According to DFT-PBEsol, ordered KTe<sub>0.5</sub>S<sub>1.5</sub> (Cc, monoclinic) has a static dielectric constant of 8.1.

At the DFT-PBEsol level, Tl<sub>2</sub>PdCl<sub>3</sub>Br (Amm2, orthorhombic) (under uniaxial strain of -1.6% in the [001] direction) shows a volume of 30.1 Å³ per atom.

At the M11 level, BaCaCdSb2 (Cmc21) shows a theoretical smallest direct gap of 5.424 eV.

According to SevenNet-0 (machine-learned potential), WMoRu5Cu (Amm2) has a formation energy of -0.04 eV per atom.

According to SevenNet-l3i5 (machine-learned potential), ordered Mg<sub>0.75</sub>Hg<sub>0.25</sub>S (Cmmm, orthorhombic) (+1.8% [100]/[010] shear strain) has an energy relative to the unstrained cell of 0.685 meV/atom and a shear stress of 0.638 GPa.

According to DFT-PBEsol, Sr<sub>2</sub>SbCl (R-3m, rhombohedral) has an elastic constant C13 of 17.92 GPa, an elastic constant C33 of 25.61 GPa, an elastic constant C44 of 17.54 GPa, a Poisson's ratio (Hill average) of 0.270, a longitudinal speed of sound in a polycrystal of 3.222 km/s and a transverse speed of sound in a polycrystal of 1.809 km/s.

According to AM05, W5TaN6 (P3m1) has a density of states within about 0.4 eV of the Fermi level of 0.663 states/eV per atom.

At the DFT-HSE06 level, LiBa4CuC2O10 (I-42m) (+1.5% uniaxial strain along [100]) shows a lowest optical phonon at the zone centre (negative if imaginary) of -58.61 cm⁻¹.

According to LAK, PtPdNi2Si2 (P4mm) (-0.8% uniaxial strain along [001]) has a density of states within about 0.2 eV of the Fermi level of 0.158 states/eV per atom, an energy relative to the unstrained cell of 0.500 meV/atom and a uniaxial stress, positive in tension of -2.033 GPa.

At the SevenNet-0 (machine-learned potential) level, BSi<sub>2</sub>Bi (I-42d, tetragonal) shows a lowest optical phonon at the zone centre (negative if imaginary) of -84.80 cm⁻¹.

At the DFT-HSE06 level, ordered Mg<sub>0.2</sub>Hg<sub>0.4</sub>Zn<sub>0.4</sub>Se (Imm2, orthorhombic) (remark: without LO-TO splitting) shows a highest zone-center phonon frequency of 314 cm⁻¹.

According to DFT-HSE06, Ti4CN3 (Amm2) has a volume of 9.9 Å³ per atom.

At the DFT-r2SCAN level, Sn<sub>3</sub>Ge<sub>3</sub>Se<sub>2</sub>S<sub>2</sub>Te<sub>2</sub> (Cm, monoclinic) shows a bulk modulus of 30 GPa.

According to DFT-HSE06, Zn<sub>2</sub>C (P6<sub>3</sub>/mmc, hexagonal) has a density of states within about 0.2 eV of the Fermi level of 0.245 states/eV per atom, an elastic constant C11 of 180.2 GPa, an elastic constant C12 of 20.47 GPa, an elastic constant C13 of 6.34 GPa, an elastic constant C33 of 56.28 GPa and an elastic constant C44 of -12.50 GPa.

According to DFT-HSE06, Rb<sub>2</sub>KCl<sub>3</sub> (P-3m1, trigonal) (lattice parameters set to Rb<sub>2</sub>KBr<sub>3</sub> values) has a theoretical smallest direct gap of 5.807 eV.

At the DFT (LDA) level, ordered Hf<sub>0.5</sub>Zr<sub>0.5</sub>B (Amm2, orthorhombic) (remark: doubtful: it includes the strain energy of another functional's geometry) shows an energy of mixing from HfB and ZrB in the Cmcm structure of 5.748 meV/atom.

At the DFT-r2SCAN level, TiNiPd2 (P4/mmm) (at 6 GPa) shows a lowest optical phonon at the zone centre (negative if imaginary) of 138.5 cm⁻¹.

At the optB88-vdW level, La<sub>2</sub>AgF<sub>8</sub> (C2/m, monoclinic) shows a volume of 16.2 Å³ per atom.

At the DFT-r2SCAN level, ZrSnS<sub>2</sub>Se<sub>2</sub> (Imm2, orthorhombic) shows a lowest optical phonon at the zone centre (negative if imaginary) of 33.82 cm⁻¹, a mean lattice thermal conductivity at 300 K of 1.407 W/(m K) and a mean lattice thermal conductivity at 300 K with a single isotope of each element of 1.411 W/(m K).

At the HSE12s level, LiGaGe (F-43m) shows a theoretical smallest direct gap of 0.798 eV.

At the DFT-PBEsol level, PbS<sub>2</sub> (Pnnm, orthorhombic) shows a volume of 27.3 Å³ per atom.

At the DFT-HSE06 level, Cd<sub>2</sub>ScPd<sub>2</sub> (C2/m, monoclinic) shows a formation energy of -0.69 eV per atom.

According to DFT-r2SCAN, ordered Mg<sub>0.5</sub>Zn<sub>0.5</sub>Te (P-4m2, tetragonal) has a lattice constant a of 4.431 Å, a lattice constant c of 12.67 Å, a density of 4.603 g/cm³, a mean distance to the nearest neighbour of 2.710 Å, a shortest distance from Te to its first shell of neighbours of 2.668 Å and a longest distance from Te to its first shell of neighbours of 2.781 Å.

At the DFT-HSE06 level, CdGa2GeAs4 (I-42m) shows a formation energy of -0.30 eV per atom.

At the DFT-r2SCAN level, rutile SnO2 (P42/mnm) shows an energy relative to the Pnma structure of -170.5 meV/atom.

According to DFT-HSE06, ordered Mg<sub>0.6</sub>Zn<sub>0.4</sub>S (R-3m, rhombohedral) has a volume of 17.1 Å³ per atom.

According to r2SCAN+D3(BJ), Ti<sub>2</sub>Al (Cmcm, orthorhombic) has a density of states within about 0.2 eV of the Fermi level of 0.883 states/eV per atom.

At the mBEEF level, V<sub>5</sub>Ge (Cmmm, orthorhombic) (P = 5 GPa) shows a density of states within about 0.2 eV of the Fermi level of 0.841 states/eV per atom.

At the Stillinger-Weber (force field) level, ordered Cd<sub>0.5</sub>Hg<sub>0.5</sub>S (P-4m2, tetragonal) (P = 8 GPa) shows a lowest optical phonon at the zone centre (negative if imaginary) of 60.50 cm⁻¹.

At the DFT-HSE06 level, BeZn<sub>3</sub>Se<sub>2</sub>STe (Cm, monoclinic) shows a lowest optical phonon at the zone centre (negative if imaginary) of 72.45 cm⁻¹.

At the DFT-r2SCAN level, chalcostibite CuSbS<sub>2</sub> (Pnma, orthorhombic) (biaxially strained by -0.5% in the (001) plane) shows a lowest optical phonon at the zone centre (negative if imaginary) of 35.14 cm⁻¹, a mean lattice thermal conductivity at 300 K of 3.261 W/(m K) and a mean lattice thermal conductivity at 300 K with a single isotope of each element of 3.271 W/(m K). Experiment gives unstrained CuSbS2 (Pnma) a thermal conductivity of 1.5 W/(m K) (300 K).

According to DFT-HSE06, antiperovskite Lu<sub>3</sub>AlC has a density of states within about 0.2 eV of the Fermi level of 0.098 states/eV per atom.